DFT results

- intermetallic Hf$_3$Pd$_4$In$_2$ (P$\bar{3}$m1): r²SCAN volume 18.0 Å³/atom
- copper indium iridium oxide (Cu$_2$InIrO$_6$) (C2/c): r²SCAN volume 11.7 Å³/atom
- Ba$_3$O$_9$Te$_2$ (R$\bar{3}$c): r²SCAN volume 15.3 Å³/atom [lab value: Ba3O9Te2 (P63/mmc): volume 15.19 Å³/atom (diffraction)]
- thallium silver iodide (Tl$_3$AgI$_5$) (P$\bar{6}$2c): r²SCAN+rVV10 volume 34.7 Å³/atom [lab value: volume 35.44 Å³/atom (diffraction)]
- intermetallic Mg$_2$Ag$_5$Al (Pbam): r²SCAN volume 17.2 Å³/atom
- intermetallic CoIrGa$_2$ (Fm$\bar{3}$m): r²SCAN volume 13.0 Å³/atom
- scandium zinc silicide (ScZnSi) (P6$_3$/mmc): r²SCAN volume 16.5 Å³/atom
- TlTeS3 (C2/m): r²SCAN+rVV10 volume 25.6 Å³/atom
- intermetallic CaPtIn (Pnma): r²SCAN volume 22.4 Å³/atom [lab value: volume 22.16 Å³/atom (diffraction)]
- CaYAuTe2Se (Cmcm): r²SCAN+rVV10 volume 26.9 Å³/atom
- intermetallic NbRh$_2$Pd (P4/mmm): r²SCAN volume 14.7 Å³/atom
- cesium potassium tin sulfide (CsKSnS$_3$) (C2/m): r²SCAN+rVV10 volume 32.4 Å³/atom
- intermetallic La$_8$ScIn$_2$ (Immm): r²SCAN volume 34.3 Å³/atom
- CeCuOSe (P4/nmm): r²SCAN volume 17.7 Å³/atom
- magnesium molybdenum silicide (MgMo$_2$Si$_2$) (P4/mbm): r²SCAN volume 14.5 Å³/atom
- Y4NiRh (C2/c): r²SCAN volume 24.9 Å³/atom
- rubidium cadmium tin sulfide (Rb$_2$Cd$_3$Sn$_2$S$_8$) (P$\bar{1}$): r²SCAN+rVV10 volume 27.7 Å³/atom
- InHS (C2/m): r²SCAN+rVV10 volume 22.4 Å³/atom
- BGaNa$_2$Se$_4$ (I$\bar{4}$): r²SCAN volume 23.1 Å³/atom
- LiNpO$_6$P (P$\bar{1}$): r²SCAN volume 13.4 Å³/atom
- CaY2Se3 (P-3m1): r²SCAN volume 24.6 Å³/atom
- intermetallic Sr$_3$Ca$_2$Ga$_2$ (C2/m): r²SCAN volume 37.2 Å³/atom
- lanthanum scandium iridium arsenide (La$_2$ScIr$_4$As$_3$) (P$\bar{4}$m2): r²SCAN volume 19.1 Å³/atom
- V7Ru (I4/mmm): r²SCAN volume 13.2 Å³/atom
- intermetallic ZrCu$_2$Ga$_2$ (I4/mmm): r²SCAN volume 15.4 Å³/atom
- C$_{14}$H$_8$CuN$_4$S$_2$ (C2/c): r²SCAN+rVV10 volume 11.4 Å³/atom
- calcium palladium germanide (Ca$_5$Pd$_6$Ge$_6$) (Im$\bar{3}$m): r²SCAN volume 19.9 Å³/atom [lab value: volume 19.88 Å³/atom (293 K, diffraction)]
- LaB6 (Pm-3m): r²SCAN volume 10.2 Å³/atom [lab value: volume 10.26 Å³/atom (diffraction)]
- AsBaSe$_3$ (Pna2$_1$): r²SCAN+rVV10 volume 29.5 Å³/atom
- potassium bismuth copper bromide (KBiCuBr$_5$) (C2/c): r²SCAN+rVV10 volume 32.5 Å³/atom
- VGaAl2 (I4/mmm): r²SCAN volume 14.4 Å³/atom
- K2InNpBr8 (P2/m): r²SCAN+rVV10 volume 35.5 Å³/atom